compound; symmetry; system; functional; remark; result; experimental value
Cd3Zn3S5Se; P3m1, No. 156; uniaxial strain ε = +1% along [11-20]; Stillinger-Weber (force field); -; cell volume per atom 22.8 A^3/atom; -
NbW2Mo3; Cmm2; +1.5% biaxial strain in the (010) plane; DFT (r2SCAN); -; "density of states within about 0.2 eV of the Fermi energy 0.474 states/eV per atom; elastic strain energy 9.611 meV per atom; mean biaxial stress (tension positive) 6.316 GPa"; -
rhombohedral LiNbO3; R3c, No. 161; (0001) in-plane biaxial strain of -1.5%; DFT (PBE); -; calculated energy band gap 3.53 eV; unstrained LiNbO3 (R3c): band gap 3.97 eV (optical absorption edge)
BaYAs; I4/mmm, No. 139; (110) in-plane biaxial strain of +1%; PET-OMAD-S (machine-learned potential); -; "elastic strain energy 2.144 meV per atom; mean biaxial stress (tension positive) 1.279 GPa"; -
Sm8NiZn3; P6_3mc, No. 186; -; DFT (PBE); -; cell volume per atom 26.7 A^3/atom; -
Ni2CuAl2; P3m1; -; MACE-MPA-0 (machine-learned potential); -; cell volume per atom 13.6 A^3/atom; -
ZrTiGe2; Amm2, No. 38; (001) in-plane biaxial strain of -1%; DFT (LDA); -; "density of states within about 0.2 eV of the Fermi energy 0.403 states/eV per atom; elastic strain energy 3.139 meV per atom; mean biaxial stress (tension positive) -2.863 GPa"; -
Zr2PtNiSn2; R3m; -1.5% uniaxial strain along [1-100]; GW (G0W0@PBE); -; calculated energy band gap 0.86 eV; -
Al4TeSe2S; P3m1; +0.8% uniaxial strain along [1-100]; PBE+D3(BJ); -; cell volume per atom 25.3 A^3/atom; -
Cs4PbCl6; R-3c; -; HSE06@PBE; -; calculated minimum direct band gap 5.288 eV; optical gap 4.32 eV (polycrystal, optical absorption)
SnSi5; P3m1, No. 156; [0001]–[11-20] shear strain: +3.6%; DFT (r2SCAN); -; "⟨dNN⟩ 2.383 Å; shortest Sn nearest-neighbour distance 2.498 Å; longest Sn–neighbour distance in the first coordination sphere 2.597 Å"; -
ScGaN2; I4_1/amd, No. 141; -; DFT (PBEsol); -; hole effective mass mh* harmonically averaged over directions 0.501 m_e; -
HfMoVC2; R3m; -; DFT (PBE); -; density of states within about 0.2 eV of the Fermi energy 0.307 states/eV per atom; -
PtCo; C2/m; -; DFT (PBE); -; cell volume per atom 13.5 A^3/atom; PtCo (P4/mmm): volume 13.34 Å³/atom (diffraction)
In2BiBr; Imm2, No. 44; (001) in-plane biaxial strain of +2.25%; r2SCAN+D3(BJ)-ATM+SOC; -; calculated energy band gap 0.00 eV; -
zincblende MnN; -; +2% equibiaxial strain in (110), other strain components zero; PET-OMat-S (machine-learned potential); -; "elastic strain energy 10.40 meV per atom; mean biaxial stress (tension positive) 7.793 GPa"; -
Ti4Hf2CN; P-3m1; -; DFT (r2SCAN); -; density of states within about 0.2 eV of the Fermi energy 0.737 states/eV per atom; -
Ru3Sb; Pm-3m, No. 221; -; DFT (r2SCAN); doubtful; mean Fermi speed 2.403 10⁵ m/s; -
C15 ZrV2; Fd-3m; -; RPBE; -; electronic density of states at the Fermi level N(EF) 2.195 states/eV per atom; -
WHfSSe3; P3m1, No. 156; -; DFT (PBE); -; density of states within about 0.2 eV of the Fermi energy 0.155 states/eV per atom; -
CdMgBr2I2; Pmm2, No. 25; -; PBE+D3(BJ); -; "crystallographic density Dx 4.257 g/cm³; ⟨dNN⟩ 2.649 Å; lattice parameter along the a axis 4.222 Å; b 4.232 Å; lattice parameter c 12.01 Å; mean distance between the magnesium site and the 4 closest atoms 2.633 Å"; -
TiMn2; P6_3/mmc, No. 194; (0001) in-plane biaxial strain of +2.4%; DFT (PBE); -; "lattice parameter along the a axis 4.850 Å; lattice parameter c 7.656 Å; crystallographic density Dx 6.717 g/cm³; ⟨dNN⟩ 2.488 Å; shortest Mn nearest-neighbour distance 2.346 Å; longest Mn–neighbour distance in the first coordination sphere 2.504 Å"; unstrained TiMn2 (C14, P63/mmc): a = 4.825, c = 7.917 Å
CuAlSSe; R3m, No. 160; -; DFT (LDA); -; lowest ω_opt(Γ) (< 0 if imaginary) 53.14 1/cm; -
BaCaOS; Cmcm, No. 63; -; DFT (PBEsol); -; ΔHf -2.33 eV/atom; -